## Cd5Zn2SSe6 (space group R3m), +4.5% biaxial strain in the (10-10) plane
GGA-PBEsol results
unit-cell parameter a: 4.085 Å
cell parameter along the c axis: 75.39 Å
mass density: 5.263 g/cm^3
average distance from each atom to its closest neighbor: 2.559 Å
minimum first-shell coordination distance d_min of S: 2.560 Å
longest S bond length in the first coordination shell: 2.587 Å

## alpha-Bi2O5Se (space group Aem2), under uniaxial strain of +1.5% in the [001] direction
PBE+D3(BJ) results
unit-cell parameter a: 11.31 Å
lattice parameter b: 16.34 Å
cell parameter along the c axis: 5.606 Å
mass density: 7.395 g/cm^3
average distance from each atom to its closest neighbor: 1.959 Å
minimum first-shell coordination distance d_min of Se: 1.717 Å
measured: Bi2O5Se (Aem2): a = 11.425, b = 16.244, c = 5.487 Å (293 K, diffraction, on the paper's own axes)